Computed values

According to HSE, the As_Se defect in ordered CdSe0.125Te0.875 [P3m1, No. 156] (1 in every 4 substituted) has a calculated widest gap near the Fermi level of 1.374 eV and a calculated gap between filled and empty levels of 0.000 eV. According to DD-PBE0, CuInTe2 [I-42d] has a calculated widest gap near the Fermi level of 0.560 eV and a calculated gap between filled and empty levels of 0.560 eV. In experiments on it, the band gap is 0.95 eV. According to HSE, the La_K defect in NbKO3 [Pm, No. 6] (1 in every 6 substituted) has a calculated widest gap near the Fermi level of 3.100 eV and a calculated gap between filled and empty levels of 0.000 eV. According to GGA-PBEsol, the neutral H_i defect in HfGeO4 [I41/amd, No. 141] (36 atoms per supercell) has a calculated widest gap near the Fermi level of 2.748 eV and a calculated gap between filled and empty levels of 0.340 eV. According to HSE, the neutral Ir_Sc defect in IrSc6O12 [R-3, No. 148] (38 atoms per supercell) has a calculated widest gap near the Fermi level of 1.361 eV, a calculated gap between filled and empty levels of 0.896 eV, a net spin moment of the cell of 4 μB and a largest spin moment on one atom of 1.331 μB. According to HSE, the Pb_Bi defect in a sheet of SiBiTe3 (1 in every 6 substituted) has a calculated widest gap near the Fermi level of 1.556 eV, a net spin moment of the cell of 1 μB and a largest spin moment on one atom of 0.068 μB. At the HSE level, the S_Te defect in Al2Se2Te [I41md, No. 109] (1 in every 8 substituted) shows a calculated widest gap near the Fermi level of 3.303 eV and a calculated gap between filled and empty levels of 3.303 eV. At the DD-r2SCANH level, the Te_Se defect in ordered Cd0.25Zn0.75S0.75Se0.25 [Pmm2, No. 25] (1 in every 4 substituted) shows a calculated widest gap near the Fermi level of 2.775 eV and a calculated gap between filled and empty levels of 2.775 eV. According to HSE, Ba2PrSbO6 [R-3] (remark: doubtful) has a calculated widest gap near the Fermi level of 3.636 eV and a calculated gap between filled and empty levels of 3.636 eV. According to HSE, SnCd2Pb4Te7 [Cm, No. 8] has a calculated widest gap near the Fermi level of 0.472 eV and a calculated gap between filled and empty levels of 0.472 eV. At the HSE level, the Cd_Cu defect in stannite SnHgCu2Te4 (1 in every 8 substituted) shows a calculated widest gap near the Fermi level of 0.307 eV and a calculated gap between filled and empty levels of 0.000 eV. At the HSE level, Sn substituting for Sb (next to 1 Al, 2 Ga and 1 In) in InGa4AlSb6 [P2] (1 in 24) (remark: doubtful: the k-mesh, or the interpolation on it, may be too coarse) shows a calculated widest gap near the Fermi level of 0.710 eV. At the GGA-PBEsol level, Sn substituting for Zr (site 1 of 2) in BaSr3Zr4O12 [Pm] (1 in 8) shows a calculated widest gap near the Fermi level of 3.753 eV and a calculated gap between filled and empty levels of 3.753 eV. At the GLLB-SC level, the Si_Sn defect in 2H-SnS2 (16.7% Si-doped) shows a calculated widest gap near the Fermi level of 2.421 eV and a calculated gap between filled and empty levels of 2.421 eV. Experimentally, undoped SnS2 (berndtite, P-3m1) has a band gap of 2.1 eV. At the HSE level, the S_O defect (site 3 of 4) in gamma-Y2Si2O7 [P21/c, No. 14] (3.57% S-doped) shows a calculated widest gap near the Fermi level of 6.075 eV and a calculated gap between filled and empty levels of 6.075 eV. According to HSE, Sn substituting for Ga (next to 1 Ga and 3 Te) in a sheet of Ga2TeS (1 in 18) has a calculated widest gap near the Fermi level of 1.054 eV and a largest spin moment on one atom of 0.241 μB. According to HISS, the neutral V_Mg defect (site 2 of 2) in ordered Mg2Sn0.5Si0.5O4 [P3m1, No. 156] (42 atoms per supercell) has a calculated widest gap near the Fermi level of 3.157 eV, a calculated gap between filled and empty levels of 0.681 eV, a net spin moment of the cell of 2 μB and a largest spin moment on one atom of 0.582 μB. According to evGW0@r2SCAN, the Ag_Cd defect in monoclinic H2CdO2 (1 in every 6 substituted) (remark: doubtful) has a calculated widest gap near the Fermi level of 2.894 eV. Measurements on H2CdO2 (P-3m1) find a band gap of 4.45 eV (nanostructure, 40 nm, optical absorption). At the M06-2X level, Te substituting for V in scheelite-type YVO4 [I41/a] (1 in 4) (remark: doubtful) shows a calculated widest gap near the Fermi level of 4.865 eV. Experiment gives undoped YVO4 (I41/amd) a band gap of 3.7 eV (phosphor host, Eu activated). At the DD-r2SCANH level, the neutral V_Zr defect in ZrHfN2O [I4mm, No. 107] (25 atoms per supercell) shows a calculated widest gap near the Fermi level of 1.417 eV, a calculated gap between filled and empty levels of 1.123 eV, a net spin moment of the cell of 4 μB and a largest spin moment on one atom of 0.695 μB. According to r²SCAN, Y substituting for Sc in LaLuSc2O6 [Imm2] (1 in 6) has a calculated widest gap near the Fermi level of 4.388 eV and a calculated gap between filled and empty levels of 4.388 eV. At the GGA-PBEsol level, the neutral V_O defect (site 2 of 5) in CrMgO4 [C2/m, No. 12] (24 atoms per supercell) (remark: doubtful) shows a calculated widest gap near the Fermi level of 0.938 eV. According to r²SCAN, ordered GaAs0.25Sb0.75 [I-42m, No. 121] has a calculated widest gap near the Fermi level of 0.402 eV and a calculated gap between filled and empty levels of 0.402 eV. Measurements on GaAs0.25Sb0.75 (alloy, F-43m) find a band gap of 0.68 eV (polycrystal, 300 K, optical). According to HSEsol+SOC, Zn2Sr2As3 [C2/m, No. 12] has a calculated widest gap near the Fermi level of 0.616 eV and a calculated gap between filled and empty levels of 0.616 eV. According to rVV10, the Hf_Sn defect in SnSb2Te4 [R-3m, No. 166] (1 in every 4 substituted) has a calculated widest gap near the Fermi level of 0.326 eV and a calculated gap between filled and empty levels of 0.000 eV. According to HSE, Zn substituting for In (5-fold site) in Mg3In2O6 [R3m] (1 in 6) (remark: doubtful) has a calculated widest gap near the Fermi level of 1.637 eV. According to DD-RSH-CAM, the neutral V_Na defect in NbNaS6 [Cc, No. 9] (32 atoms per supercell) has a calculated widest gap near the Fermi level of 1.544 eV, a calculated gap between filled and empty levels of 1.471 eV, a net spin moment of the cell of 1 μB and a largest spin moment on one atom of 0.203 μB. According to DD-r2SCANH, Sb substituting for Ni (site 1 of 2) in CsNiF3 [R3m] (1 in 6) (remark: doubtful: the moment doesn't fit the electron count, so bands are partly filled on this k-mesh) has a calculated widest gap near the Fermi level of 4.965 eV, a calculated gap between filled and empty levels of 0.000 eV, a net spin moment of the cell of 2 μB and a largest spin moment on one atom of 1.830 μB. At the rev-vdW-DF2 level, AcLi2NaP2 [P-3m1, No. 164] shows a calculated widest gap near the Fermi level of 0.896 eV and a calculated gap between filled and empty levels of 0.896 eV. At the HSE level, the neutral Se_i defect in Al4BaSe7 [Pc, No. 7] (24 atoms per supercell) shows a calculated widest gap near the Fermi level of 2.658 eV and a calculated gap between filled and empty levels of 2.658 eV. At the GW (G₀W₀@HSE06) level, the Te_Nb defect in ilmenite NbLiO3 (1 in every 8 substituted) shows a calculated widest gap near the Fermi level of 3.059 eV and a calculated gap between filled and empty levels of 1.886 eV. When undoped NbLiO3 (R3c) is measured, the band gap is 3.97 eV (optical absorption edge). At the HSEsol level, GeAs2Te4 [R-3m, No. 166] shows a calculated widest gap near the Fermi level of 0.467 eV and a calculated gap between filled and empty levels of 0.467 eV.